At the a hybrid's calculation of manganese's light (HSE06 ΔSCF on r2SCAN+U's structure, scaled to measurement) level, ZnSb₂O₄ (P4₂/mbc, No. 135) shows a photon energy of Mn(II) emission of 1.606 eV.